Calculations on monoclinic SiO2 (P2_1/c) (-0.75% biaxial strain in the (100) plane) with DFT (PBEsol) yield a strain energy per atom of -1.400 meV/atom and an average of the two in-plane principal stresses (tension taken as positive) of -0.352 GPa. With DFT (PBEsol), we obtain for orthorhombic Ti2MoAl (Ama2) (remark: without LO-TO splitting) a maximum zone-center phonon frequency (no LO-TO splitting) of 339 cm⁻¹. With DFT (PBEsol), we obtain for tetragonal Y4AgGa (P4/mmm) a K0 of 56 GPa. With DFT (r2SCAN), we obtain for L12 TaRh3 a unit-cell parameter a of 3.864 Å, a volumetric mass density of 14.10 g cm⁻³, a mean distance to the closest neighbouring atom of 2.732 Å, a min. Ta–1NN distance of 2.732 Å and a longest Ta–neighbour distance in the first coordination sphere of 2.732 Å. In the lab, it shows a = 3.86 Å (L1_2). With PET-MAD-S 1.6 (machine-learned potential), we obtain for hexagonal KBrCl2 (P6_3/mmc) a Voigt–Reuss–Hill shear modulus of 1.30 GPa, a Hill-averaged Young's modulus of 3.77 GPa, a C11 of 12.25 GPa, a C12 of 8.22 GPa, a C13 of 11.87 GPa and a C33 of 27.92 GPa. Calculations on cubic BaSrAuAs (F-43m) with hybrid DFT (HSE06) yield a C44 of 17.15 GPa, a polycrystalline Poisson's ratio ν (Hill average) of 0.258, a polycrystalline longitudinal sound velocity of 3.212 km/s, a S-wave velocity of the polycrystalline material of 1.835 km/s and a Debye characteristic temperature from elastic data of 195.5 K. Calculations on tetragonal NaLiMgSe2 (I-4m2) with vdW-DF-cx yield a harmonic mean of the directional hole effective masses of 0.768 m₀. With PET-OMAD-S (machine-learned potential), we obtain for ReB2-type RuB2 (-1% uniaxial strain along [0001]) a cell volume per atom of 8.7 A^3/atom. Measurements on unstrained RuB2 (Pmmn) find a volume of 8.97 Å³/atom (diffraction).